Within r2SCANh, tolbachite (cupric chloride) is found to have a unit cell dimension a of 6.947 Å, a b-axis length of 3.298 Å, a c-axis length of 6.834 Å and a ∠(a, c) of 118.73 degrees. Measurements on it find a = 6.799, b = 3.294, c = 6.772 Å (monoclinic layered, 2.55 K, neutron powder diffraction, on the paper's own axes). antifluorite Na2S (Fm-3m) was studied in r2SCAN+D3, where its unit cell dimension a equals 6.452 Å. In the lab, it shows a = 6.53 Å (fluorite, X-ray diffraction). Within r2SCANh, BaHgS2 (Pmc21) is found to have a unit cell dimension a of 4.242 Å, a b-axis length of 14.473 Å and a c-axis length of 7.393 Å. Experiment gives BaHgS2 (Pmc21) a = 4.217, b = 14.409, c = 7.335 Å (296 K, diffraction, on the paper's own axes). monoclinic lanthanum vanadate was studied in PBE+D3, where its unit cell dimension a equals 6.716 Å, its b-axis length equals 7.285 Å, its c-axis length equals 8.392 Å and its ∠(a, c) equals 125.73 degrees. When it is measured, b = 7.276, c = 6.717 Å (monoclinic monazite, 300 K, P21/n setting, powder XRD, on the paper's own axes). perovskite potassium cobalt trifluoride (No. 221) was studied in rev-vdW-DF2, where its unit cell dimension a equals 4.067 Å. When it is measured, a = 4.069 Å (perovskite). Within PBEsol, rock-salt europium monosulfide is found to have a unit cell dimension a of 5.717 Å. When it is measured, a = 5.969 Å (rock salt). Within r²SCAN, Ta4AlC3 (No. 194) is found to have a unit cell dimension a of 3.124 Å and a c-axis length of 24.175 Å. Experimentally, Ta4AlC3 (P63/mmc) has a = 3.112, c = 24.111 Å (293 K, diffraction). Within BEEF-vdW, hcp technetium is found to have a unit cell dimension a of 2.758 Å and a c-axis length of 4.414 Å. Measurements on it find a = 2.74, c = 4.39 Å (hexagonal). CsCl-type RuGa was studied in PBE+D3, where its unit cell dimension a equals 2.998 Å. In experiments on it, a = 3.01 Å (diffraction). Within rev-vdW-DF2, YAlO3 (Pnma) is found to have a unit cell dimension a of 5.342 Å, a b-axis length of 7.405 Å and a c-axis length of 5.195 Å. In the lab, YAlO3 (Pnma) shows a = 3.68 Å (perovskite, cubic or pseudocubic cell, on the paper's own axes). Within PBEsol, BaH2 (Pnma) is found to have a unit cell dimension a of 6.653 Å, a b-axis length of 4.107 Å and a c-axis length of 7.712 Å. In the lab, it shows a = 6.782, b = 4.16, c = 7.843 Å (orthorhombic cotunnite-type, 298 K, Pnma setting, neutron powder diffraction, on the paper's own axes). ytterbium (No. 225) was studied in r2SCAN0, where its unit cell dimension a equals 5.580 Å. When Yb (Fm-3m) is measured, a = 5.46 Å (fcc, 298 K). Within MS2, olivine-type Cd2GeO4 (Pnma) is found to have a unit cell dimension a of 11.198 Å, a b-axis length of 6.581 Å and a c-axis length of 5.219 Å. Experimentally, Cd2GeO4 (Pnma) has a = 11.12, b = 6.57, c = 5.19 Å (diffraction, on the paper's own axes). rhombohedral Sb2Te3 (R-3m) was studied in vdW-DF3-opt2, where its unit cell dimension a equals 4.315 Å and its c-axis length equals 30.261 Å. Measurements on it find a = 4.271, c = 30.476 Å (tetradymite-type). Within PBE0, KI (Fm-3m) is found to have a unit cell dimension a of 7.147 Å. In experiments on it, a = 7.05 Å (298 K). Hg3AsS4Br (No. 186) was studied in RPBE (remark: it relaxed far from the starting structure), where its unit cell dimension a equals 7.633 Å and its c-axis length equals 13.320 Å. When Hg3AsS4Br (P63mc) is measured, a = 7.43, c = 9.364 Å (hexagonal). Within PBE, cubic Laves phase GdRh2 is found to have a unit cell dimension a of 7.573 Å. When it is measured, a = 7.514 Å (C15 Cu2Mg type). Cr3C2 (Pnma) was studied in r2SCANh, where its unit cell dimension a equals 5.636 Å, its b-axis length equals 2.787 Å and its c-axis length equals 11.662 Å. Experiment gives Cr3C2 (Pnma) a = 5.53 Å (oP20, on the paper's own axes). Nowotny–Juza lithium zinc phosphide was studied in rev-vdW-DF2, where its unit cell dimension a equals 5.722 Å. Experiment gives it a = 5.76 Å. cubic zinc(II) sulfide was studied in B3LYP, where its unit cell dimension a equals 5.496 Å. Experimentally, ZnS (F-43m) has a = 5.41 Å (quoted from Landolt-Börnstein). Within B3LYP, alpha-sodium thioantimonate is found to have a unit cell dimension a of 7.524 Å and a c-axis length of 7.675 Å. As measured, Na3SbS4 (P-421c) has a = 7.167, c = 7.299 Å (298 K, powder XRD). zircon-type terbium orthophosphate was studied in PBE+D3, where its unit cell dimension a equals 6.943 Å and its c-axis length equals 6.066 Å. Experimentally, it has a = 6.932, c = 6.061 Å (xenotime, single crystal, single-crystal X-ray diffraction). Within vdW-DF-cx, tetragonal thallium monoselenide (No. 140) is found to have a unit cell dimension a of 7.942 Å and a c-axis length of 7.009 Å. When it is measured, a = 8.04, c = 7.01 Å (TlSe type). Within revTPSS, KY(TeO3)2 (No. 62) is found to have a unit cell dimension a of 13.550 Å, a b-axis length of 6.041 Å and a c-axis length of 8.688 Å. Experimentally, it has a = 13.563, b = 5.991, c = 8.56 Å (298 K, diffraction, on the paper's own axes).